Simulation summary

AM05 run on Cs2TlAgBr6 (Fm-3m) finished: cell parameter a = 11.123 Å; vs experimental value: a = 11.08 Å
rev-vdW-DF2 run on chalcopyrite copper gallium ditelluride finished: isotropic shear modulus = 24.0 GPa, polycrystalline elastic modulus E = 62.1 GPa, effective isotropic Poisson ratio = 0.293, C11 = 70.8 GPa, C12 = 40.3 GPa, C13 = 39.7 GPa; vs experimental value: Young's modulus 60.4 GPa (chalcopyrite, ultrasound)